Computed values

r2SCAN+U predicts that FeOF (space group Pmn21) has an electron mass (along a) of 9.1 m_e, an electron mass (along c) of 14 m_e and an electron mass (along b) of 44 m_e.
DFT-r2SCAN predicts that LiPtIn2 (space group Fm-3m) has a volume of 18 Å³/atom.
DFT-r2SCAN gives Hf2ZrCo (space group Pnma) an absorption of a small sphere in water (400 to 700 nm) of 14 μm²/μm³ and an absorption of a small sphere in water (700 to 1350 nm) of 4.3 μm²/μm³.
DFT-r2SCAN predicts that Er5Ni2Te2 (space group Cmcm) has a reflectance (450 nm) of 37 %, a reflectance (550 nm) of 41 %, a reflectance (633 nm) of 41 % and a reflectance (650 nm) of 43 %.
DFT-r2SCAN predicts that Cs3WH7 (space group Fmm2) has an electron effective mass of 1.10 m_e.
DFT-r2SCAN predicts that Ca2IrPd3Sb4 (space group P-4m2) has a field gradient Vzz (Ca) of -0.44 ×10²¹ V/m², a field gradient's asymmetry (Ca) of 0.24, a quadrupole coupling size (Ca) of 0.433 MHz and a highest NQR line (Ca) of 0.092 MHz.
r2SCAN+rVV10 gives Cs3Eu2Cl9 (space group P-3m1) a band centre from the valence band top (filled shells, Cl 3p) of -1.29 eV.
DFT-r2SCAN gives RbVO(P2O7) (space group P21/c) an elastic constant (C46) of -3.3 GPa.
DFT-r2SCAN gives Y2Ag3Cd3 (space group R3m) a formation energy of -0.3 eV/atom.
DFT-r2SCAN predicts that Ta6MnIn (space group Pm-3) has a magnetisation of 0.054 T and a spin polarisation at Fermi level of 12 %.
DFT-r2SCAN gives Na3Ca3IO8 (space group R-3m) an electron mass (in the ab plane) of 0.54 m_e and an electron mass (along c) of 0.60 m_e.
DFT-r2SCAN predicts that CaRh3Si2 (space group Imma) has a reflectance (450 nm) of 45 %, a reflectance (550 nm) of 51 %, a reflectance (633 nm) of 52 % and a reflectance (650 nm) of 54 %.
DFT-r2SCAN gives SrRuO3 (SRO) (space group P6_3/mmc) a unscreened plasma energy of free electrons of 1.87 eV, a least unscreened plasma energy over polarisations of 1.63 eV, a lowest plasmon of 10.92 eV, a sunlight absorbed by an opaque piece of 72 %, a daylight through a 10 nm film of 81 % and a width of hyperbolic range of 0.00 eV. Experiment gives SrRuO3 (Pnma) a plasma energy of 3.41 eV (film, Drude-Lorentz fit to ellipsometry).
DFT-r2SCAN gives IrPt3 (space group R-3m) a mean interband ε2 from 800 to 2500 nm of 78.
DFT-HSE06 gives Ba2InO (space group Cmcm) a theoretical band gap with spin-orbit coupling of 0.00 eV.
DFT-HSE06 gives KHIF (space group Cm) a theoretical least direct gap of 5.27 eV, a theoretical band gap with spin-orbit coupling of 4.95 eV and a theoretical least direct gap with spin-orbit coupling of 4.95 eV.
DFT-r2SCAN gives Cs2InW3O12 (space group R-3m) a magnetic moment of 0.1 μB/atom.
DFT-r2SCAN predicts that Sb3O7 (space group Imma) has a reflectance (450 nm) of 18 %, a reflectance (550 nm) of 12 %, a reflectance (633 nm) of 10 % and a reflectance (650 nm) of 10 %.
DFT-r2SCAN predicts that Hf3MnRu4 (space group P4/mmm) has a mean Bader charge (Hf) of 1.57 e, a mean Bader charge (Mn) of 0.66 e and a mean Bader charge (Ru) of -1.35 e.
DFT-r2SCAN gives AgMg(SO4)2 (space group C2/m) a magnetic moment of 0.0 μB/atom.
DFT-r2SCAN gives Ti3AuO (space group Cmcm) an interband ε2 (0.5 eV) of 70, an interband ε2 (0.75 eV) of 49, an interband ε2 (1 eV) of 37, an interband ε2 (1.25 eV) of 31, an interband ε2 (1.5 eV) of 31 and an interband ε2 (2 eV) of 25.
DFT-r2SCAN predicts that CaNi2P4 (space group Fddd) has a resistivity times mean free path along worst axis of 33.3 ×10⁻¹⁶ Ω m².
DFT-r2SCAN gives SrMnCoP2 (space group I-4m2) a field gradient Vzz (Sr) of -2.29 ×10²¹ V/m², a field gradient's asymmetry (Sr) of 0.00, a quadrupole coupling size (Sr) of 16.9 MHz, a highest NQR line (Sr) of 2.81 MHz, a field gradient Vzz (Mn) of 2.67 ×10²¹ V/m² and a field gradient's asymmetry (Mn) of 0.00.
DFT-r2SCAN predicts that Fe2CoAl (space group F-43m) has an interband ε2 (3 eV) of 15 and an interband ε2 (5 eV) of 5.8.